First-principles data

compound  space group  case  theory  remark  top zone-centre optical mode [cm-1]  lab value
OsKF6  R-3m  -  HSE12  without LO-TO splitting  707  -
BiPtLaO6  P312  -  MACE-MPA-0 (machine-learned potential)  without LO-TO splitting  574  -
SnCd2Rb2Te4  C2/m  same cell size and shape as Cs2Cd2SnTe4  r2SCAN meta-GGA  without LO-TO splitting  157  -
PdTiTe4  P-3m1  -  PET-OMat-S (machine-learned potential)  without LO-TO splitting  242  -
Ga2GeTe  I-42d  -  DFT-LDA  without LO-TO splitting  293  -
TiTaSi2  Immm  -  GGA-PBEsol  without LO-TO splitting  387  -
MgScPtAu  F-43m  -  optPBE-vdW  without LO-TO splitting  256  -
WTiCN  Amm2  -  GGA-PBEsol  without LO-TO splitting  758  -
zincblende AlAs  F-43m  under biaxial strain of -2% in the (111) plane  r2SCAN meta-GGA  without LO-TO splitting  372  unstrained AlAs (zinc blende, F-43m): highest zone-centre phonon = 363 cm⁻¹ (Raman)
wurtzite BN  -  -  r2SCAN+rVV10  without LO-TO splitting  1146  BN (hexagonal, AA' stacking, P63/mmc): highest zone-centre phonon = 1367 cm⁻¹ (infrared spectroscopy)
wurtzite CdS  P63mc  -  optB86b-vdW  without LO-TO splitting  290  CdS (F-43m): highest zone-centre phonon = 246 cm⁻¹ (film, 4.1 nm, 100 K, in situ resonant Raman)
HgCu2SiS4  Pc  -  r2SCAN meta-GGA  without LO-TO splitting  512  -
ordered MgHf0.5Zr1.5In3  I4mm  at a pressure of 4.5 GPa  PET-OMAD-S (machine-learned potential)  without LO-TO splitting  277  -
SnTaTi2  Fm-3m  -  GGA-PBEsol  without LO-TO splitting  254  -
AlY2N3  Immm  under biaxial strain of +0.8% in the (010) plane  r2SCAN+D3(BJ)-ATM  without LO-TO splitting  588  -
InNaK2F6  I4/m  same cell size and shape as Rb2NaInF6  revPBE0  without LO-TO splitting  477  -